Simulation summary

[r²SCAN] Ba5SiO4Cl6 (C2/c): formation energy = -3.10 eV per atom
[r²SCAN] intermetallic YRhZn11 (C2/m, No. 12): formation energy = -0.29 eV per atom
[r²SCAN] intermetallic IrGa (C2/m, No. 12): formation energy = -0.44 eV per atom [measured: IrGa (Pm-3m): formation enthalpy = -86.6 kJ/mol, or -0.449 eV per atom (give or take 0.019, by direct synthesis calorimetry)]
[r²SCAN] ScMn11B (P1): formation energy = 0.01 eV per atom
[r²SCAN] Ca3Al2 (C2/c): formation energy = -0.23 eV per atom
[r²SCAN] intermetallic Ba3AgTl2 (Cmmm, No. 65): formation energy = -0.43 eV per atom
[r2SCAN+rVV10] intermetallic BaSrNi3 (P3m1, No. 156): formation energy = -0.01 eV per atom
[r2SCAN+U+rVV10] potassium calcium vanadium chloride KCaVCl6 (P-31c, No. 163): formation energy = -2.07 eV per atom
[r2SCAN+rVV10] C15H9BrCl2O (P-1, No. 2): formation energy = -0.05 eV per atom
[r²SCAN] intermetallic Ca2MgAg5 (I4/mmm, No. 139): formation energy = -0.18 eV per atom
[r²SCAN] intermetallic WCrPt6 (P4/mmm, No. 123): formation energy = -0.29 eV per atom
[r²SCAN] intermetallic Y2IrAl8 (P4/mmm, No. 123): formation energy = -0.60 eV per atom
[r²SCAN] KIF4 (I4/mcm): formation energy = -2.04 eV per atom
[r2SCAN+rVV10] Li2PbGeCl6 (R3, No. 146): formation energy = -1.54 eV per atom
[r2SCAN+rVV10] C18H14Cl2PdS2 (P-1, No. 2): formation energy = -0.04 eV per atom
[r2SCAN+U] K2BaPuF8 (I-4m2): formation energy = -3.75 eV per atom